First-principles data

DFT (PBEsol) gives the (110) facet of InP (indium monophosphide) (10.4 Å film) a VBM depth below vacuum of 5.18 eV. As measured, the (110) surface of InP (F-43m) has an ionisation energy of 5.69 eV ((110) face, photoelectric threshold).
TPSS predicts that substitutional Se in S (elemental sulfur) in No. 154 (1 in 27) has a calculated width of the largest electronic gap close to E_F of 2.467 eV and a calculated ε(lowest unoccupied) − ε(highest occupied) of 2.467 eV. Measurements on undoped S (orthorhombic, Fddd) find a band gap of 2.6 eV.
GFN1-xTB (tight binding) gives Al2GaInP3As in No. 8 a V/N of 22.7 Å³ per atom.
MACE-MPA-0 (machine-learned potential) predicts that Mn2Al2PbGe (manganese aluminum lead germanide) in No. 99 has a polycrystalline shear modulus in the Voigt-Reuss-Hill approximation of 42.57 GPa, a Hill-averaged Young's modulus of 107.1 GPa, a C11 of 132.4 GPa, a C12 of 20.78 GPa, a C13 of 51.54 GPa and a C33 of 167.1 GPa.
DFT (PBEsol) predicts that a neutral Cs interstitial in Cs2PbO3 in Cmcm (36-atom cell, from the pure elements) (remark: doubtful) has an energy of formation of 1.17 eV.
PET-OMat-S (machine-learned potential) predicts that the (100) facet of Be3Ni intermetallic in No. 139 (7.8 Å film) has a specific surface energy of 2.33 J m-2.
SCAN predicts that MgNa2SiO4 in No. 7 has a calculated width of the largest electronic gap close to E_F of 4.273 eV and a calculated ε(lowest unoccupied) − ε(highest occupied) of 4.273 eV.
PBE+D3(BJ) gives P substituting for Se (site 3 of 5) in Hf4Se5Te3 in Cm (20% P) an electronic density of states near the Fermi level (within about 0.4 eV) of 0.295 states/eV per atom.
DFT (PBEsol) predicts that the (11-20) surface of In2PSb in P3m1 (6.6 Å film) has a specific surface energy of 0.44 J m-2.
MACE-MPA-0 (machine-learned potential) gives Hf4AlNbC6 (hafnium aluminum niobium carbide) in No. 5 a V/N of 12.1 Å³ per atom.
DFT (PBE) gives Al5As4Sb in No. 82 a length of lattice vector a of 9.216 Å and a length of lattice vector c of 5.832 Å.
PET-OMat-S (machine-learned potential) gives Ge6S3Se2Te in No. 156 a C44 of 28.62 GPa and a Poisson's ratio ν_H in the Hill approximation of 0.251.